First-principles data

When AlB2-type CrB2 is calculated with DFT (PBEsol), the lattice constant a is 2.961 angstrom, the c is 2.915 angstrom, the mass per unit volume is 5.524 g cm⁻³ and the mean nearest-neighbour (NN) spacing is 1.888 angstrom. Measurements on it find a = 2.969 Å (hexagonal) and a density of 5.22 g/cm³ (pycnometry).
We ran r2SCAN meta-GGA on orthorhombic Ti2SiGeO8 [Immm] ((001) plane strained biaxially by +1.5%) and found that its lattice constant a is 5.773 angstrom, its cell parameter along the b axis is 6.401 angstrom, its c is 6.322 angstrom, its mass per unit volume is 4.612 g cm⁻³, its mean nearest-neighbour (NN) spacing is 1.864 angstrom and its d_min(Ge–first shell) is 1.905 angstrom.
We ran DFT (PBE) on monoclinic In4GaAlAs5P [Cm] and found that its lattice constant a is 18.54 angstrom, its cell parameter along the b axis is 4.235 angstrom, its c is 8.473 angstrom, its mass per unit volume is 4.931 g cm⁻³, its mean nearest-neighbour (NN) spacing is 2.561 angstrom and its β (conventional cell) is 103.2 °.
When TaNb4VN6 [P-6] (+1% uniaxial strain along [1-100]) is calculated with r2SCAN meta-GGA, the lattice constant a is 5.213 angstrom, the c is 5.723 angstrom, the mass per unit volume is 8.537 g cm⁻³, the mean nearest-neighbour (NN) spacing is 2.073 angstrom, the d_min(Nb–first shell) is 2.035 angstrom and the largest Nb–ligand distance in the first coordination shell is 2.154 angstrom.
We ran r2SCAN meta-GGA on cubic Cs2TiCl6 [Fm-3m] (pressurized to 4 GPa) and found that its lattice constant a is 9.729 angstrom, its mass per unit volume is 3.796 g cm⁻³, its mean nearest-neighbour (NN) spacing is 2.583 angstrom, its d_min(Cs–first shell) is 3.441 angstrom, its largest Cs–ligand distance in the first coordination shell is 3.441 angstrom and its change in cell volume is -16.07 %. As measured, Cs2TiCl6 (Fm-3m) at ambient pressure has a density of 3.28 g/cm³ (298 K). As measured, Cs2TiCl6 (K2PtCl6 type, Fm-3m) at ambient pressure has a = 10.22 Å.
We ran DFT (PBEsol) on Li [Im-3m] (remark: doubtful: the k-mesh, or the interpolation on it, may be too coarse) and found that its lattice constant a is 3.437 angstrom, its mass per unit volume is 0.568 g cm⁻³, its mean nearest-neighbour (NN) spacing is 2.976 angstrom and its shortest interatomic distance involving Li is 2.976 angstrom. As measured, Li (Im-3m) has a = 3.509 Å (bcc, 293 K) and a density of 0.534 g/cm³ (at STP).
When RuNiGeSi [Pmn21] (-1% uniaxial strain along [100]) is calculated with r2SCAN meta-GGA, the lattice constant a is 3.065 angstrom, the cell parameter along the b axis is 5.524 angstrom, the c is 6.306 angstrom, the mass per unit volume is 8.103 g cm⁻³, the mean nearest-neighbour (NN) spacing is 2.362 angstrom and the d_min(Ge–first shell) is 2.393 angstrom.
We ran DFT (PBE) on orthorhombic Ca2V2O5 [Pbam] (uniaxial [100] strain of -2.4%) (remark: not the ground state) and found that its lattice constant a is 5.170 angstrom, its cell parameter along the b axis is 10.55 angstrom, its c is 3.908 angstrom, its mass per unit volume is 4.083 g cm⁻³, its mean nearest-neighbour (NN) spacing is 2.027 angstrom and its d_min(O–first shell) is 1.923 angstrom.
We ran DFT (PBEsol) on Sn2GeSiO8 [Pm] (+1.5% biaxial strain in the (001) plane) and found that its lattice constant a is 4.571 angstrom, its cell parameter along the b axis is 3.060 angstrom, its c is 9.010 angstrom, its mass per unit volume is 6.142 g cm⁻³, its mean nearest-neighbour (NN) spacing is 1.905 angstrom and its d_min(O–first shell) is 1.754 angstrom.
When ZnSiO3 [Imm2] is calculated with DFT (PBE), the lattice constant a is 2.775 angstrom, the cell parameter along the b axis is 11.02 angstrom, the c is 5.923 angstrom, the mass per unit volume is 5.186 g cm⁻³, the mean nearest-neighbour (NN) spacing is 1.852 angstrom and the d_min(Zn–first shell) is 2.011 angstrom. As measured, ZnSiO3 (ilmenite, R-3) has a density of 5.253 g/cm³ (X-ray density, powder X-ray diffraction).
We ran DFT (PBEsol) on tetragonal ordered Zr0.75Hf0.25O2 [P-4m2] and found that its lattice constant a is 3.578 angstrom, its c is 10.33 angstrom, its mass per unit volume is 7.285 g cm⁻³, its mean nearest-neighbour (NN) spacing is 2.072 angstrom, its d_min(Zr–first shell) is 2.074 angstrom and its largest Zr–ligand distance in the first coordination shell is 2.075 angstrom.
We ran DFT (PBEsol) on tetragonal Sr2H2ClBr [P4mm] (pressurized to 16 GPa) and found that its lattice constant a is 3.866 angstrom, its c is 6.310 angstrom, its mass per unit volume is 5.152 g cm⁻³, its mean nearest-neighbour (NN) spacing is 2.486 angstrom, its d_min(H–first shell) is 2.286 angstrom and its largest H–ligand distance in the first coordination shell is 2.288 angstrom.
We ran DFT (PBEsol) on orthorhombic FeCoPtNi [Pmmm] and found that its lattice constant a is 3.584 angstrom, its cell parameter along the b axis is 3.606 angstrom, its c is 3.685 angstrom, its mass per unit volume is 12.85 g cm⁻³, its mean nearest-neighbour (NN) spacing is 2.542 angstrom and its d_min(Ni–first shell) is 2.542 angstrom.
When trigonal Cr2PtSe2Te4 [P3m1] is calculated with rev-vdW-DF2, the lattice constant a is 3.847 angstrom, the c is 16.68 angstrom, the mass per unit volume is 7.512 g cm⁻³ and the mean nearest-neighbour (NN) spacing is 2.622 angstrom.
When trigonal NbWSSe3 [P3m1] is calculated with PBE+D3(BJ), the lattice constant a is 3.309 angstrom, the c is 12.50 angstrom, the mass per unit volume is 7.641 g cm⁻³ and the mean nearest-neighbour (NN) spacing is 2.521 angstrom.
When W3MoO12 [I4mm] is calculated with r2SCAN meta-GGA, the lattice constant a is 7.511 angstrom, the c is 7.964 angstrom, the mass per unit volume is 6.206 g cm⁻³, the mean nearest-neighbour (NN) spacing is 1.820 angstrom, the d_min(W–first shell) is 1.740 angstrom and the largest W–ligand distance in the first coordination shell is 1.903 angstrom.
We ran DFT (PBE) on cubic CdF2 and found that its lattice constant a is 5.491 angstrom, its mass per unit volume is 6.033 g cm⁻³, its mean nearest-neighbour (NN) spacing is 2.378 angstrom, its d_min(Cd–first shell) is 2.378 angstrom and its largest Cd–ligand distance in the first coordination shell is 2.378 angstrom. Measurements on it find a = 5.388 Å (cubic) and a density of 6.33 g/cm³ (298 K).
When Ge4S2SeTe [Pm] is calculated with rev-vdW-DF2, the lattice constant a is 4.468 angstrom, the cell parameter along the b axis is 3.865 angstrom, the c is 10.89 angstrom, the mass per unit volume is 4.955 g cm⁻³, the mean nearest-neighbour (NN) spacing is 2.532 angstrom and the β (conventional cell) is 90.05 °.
We ran DFT (PBE) on cubic PbTiO3 [Pm-3m] and found that its lattice constant a is 3.966 angstrom, its mass per unit volume is 8.064 g cm⁻³ and its mean nearest-neighbour (NN) spacing is 2.148 angstrom. In experiments on it, a = 3.97 Å (cubic). In experiments on PbTiO3 (tetragonal perovskite, P4mm), the density is 7.97 g/cm³.
We ran DFT (PBEsol) on Ga4AlAs5 [Imm2] (-1.5% uniaxial strain along [100]) and found that its lattice constant a is 3.968 angstrom, its cell parameter along the b axis is 20.12 angstrom, its c is 5.721 angstrom, its mass per unit volume is 4.947 g cm⁻³, its mean nearest-neighbour (NN) spacing is 2.452 angstrom and its d_min(Ga–first shell) is 2.453 angstrom.
When monoclinic NbWMoS6 [Cm] is calculated with r2SCAN+D3(BJ), the lattice constant a is 12.19 angstrom, the cell parameter along the b axis is 3.232 angstrom, the c is 9.590 angstrom, the mass per unit volume is 5.731 g cm⁻³, the mean nearest-neighbour (NN) spacing is 2.410 angstrom and the β (conventional cell) is 119.9 °.
When orthorhombic ScTaNb2Mn2 [Imm2] is calculated with DFT (PBEsol), the lattice constant a is 5.100 angstrom, the cell parameter along the b axis is 5.400 angstrom, the c is 6.913 angstrom, the mass per unit volume is 9.098 g cm⁻³, the mean nearest-neighbour (NN) spacing is 2.626 angstrom and the d_min(Ta–first shell) is 2.791 angstrom.
When hexagonal PbCdTe2 [P-6m2] is calculated with rev-vdW-DF2, the lattice constant a is 4.587 angstrom, the c is 18.31 angstrom, the mass per unit volume is 5.722 g cm⁻³, the mean nearest-neighbour (NN) spacing is 2.911 angstrom, the d_min(Te–first shell) is 2.770 angstrom and the largest Te–ligand distance in the first coordination shell is 3.059 angstrom.
We ran DFT (PBEsol) on CeHf [R-3m] and found that its lattice constant a is 3.171 angstrom, its c is 16.14 angstrom, its mass per unit volume is 11.29 g cm⁻³ and its mean nearest-neighbour (NN) spacing is 3.171 angstrom.
We ran PBE+D3(BJ) on trigonal Mo2SSe2Te [P3m1] (uniaxial [0001] strain of -2.25%) and found that its lattice constant a is 3.298 angstrom, its c is 12.51 angstrom, its mass per unit volume is 7.179 g cm⁻³, its mean nearest-neighbour (NN) spacing is 2.518 angstrom, its d_min(S–first shell) is 2.424 angstrom and its largest S–ligand distance in the first coordination shell is 2.424 angstrom.
When orthorhombic Cs2Pb2ClBr5 [Fmm2] ((010) plane strained biaxially by -0.8%) is calculated with DFT (PBEsol), the lattice constant a is 11.08 angstrom, the cell parameter along the b axis is 11.95 angstrom, the c is 11.39 angstrom, the mass per unit volume is 4.912 g cm⁻³, the mean nearest-neighbour (NN) spacing is 3.027 angstrom and the d_min(Br–first shell) is 2.947 angstrom.
We ran DFT (PBE) on LuVB4 [Pbam] and found that its lattice constant a is 5.952 angstrom, its cell parameter along the b axis is 11.52 angstrom and its c is 3.386 angstrom.
We ran DFT (PBEsol) on monoclinic Ga4Al2P5Sb [Cm] ((010) plane strained biaxially by +1.6%) and found that its lattice constant a is 20.76 angstrom, its cell parameter along the b axis is 3.897 angstrom, its c is 6.917 angstrom, its mass per unit volume is 3.834 g cm⁻³, its mean nearest-neighbour (NN) spacing is 2.395 angstrom and its d_min(P–first shell) is 2.349 angstrom.
When rhombohedral ScAlO3 [R3c] (uniaxial [1-100] strain of +2%) is calculated with r2SCAN meta-GGA, the lattice constant a is 5.135 angstrom, the c is 13.11 angstrom, the mass per unit volume is 4.052 g cm⁻³, the mean nearest-neighbour (NN) spacing is 1.912 angstrom, the d_min(Al–first shell) is 1.865 angstrom and the largest Al–ligand distance in the first coordination shell is 2.000 angstrom. Experimentally, unstrained ScAlO3 (perovskite, Pnma) has a density of 4.28 g/cm³.
When rhombohedral ordered Ta0.2Nb0.8N [R-3m] is calculated with DFT (PBE), the lattice constant a is 3.127 angstrom, the c is 38.25 angstrom, the mass per unit volume is 9.576 g cm⁻³ and the mean nearest-neighbour (NN) spacing is 2.201 angstrom.
We ran DFT (PBE) on tetragonal zircon BiVO4 (uniaxial [110] strain of +2.4%) and found that its lattice constant a is 7.421 angstrom, its c is 6.468 angstrom, its mass per unit volume is 6.046 g cm⁻³, its mean nearest-neighbour (NN) spacing is 1.847 angstrom, its d_min(V–first shell) is 1.730 angstrom and its largest V–ligand distance in the first coordination shell is 1.730 angstrom. As measured, unstrained BiVO4 (I41/amd) has a = 7.305, c = 6.463 Å (300 K, synchrotron powder XRD). As measured, unstrained BiVO4 (dreyerite, I41/amd) has a density of 6.25 g/cm³ (X-ray).
We ran PBE+D3(BJ) on trigonal MoSTe [P3m1] ((0001) plane strained biaxially by +2.4%) and found that its lattice constant a is 3.400 angstrom, its c is 25.46 angstrom, its mass per unit volume is 6.663 g cm⁻³, its mean nearest-neighbour (NN) spacing is 2.555 angstrom, its d_min(Mo–first shell) is 2.432 angstrom and its largest Mo–ligand distance in the first coordination shell is 2.724 angstrom.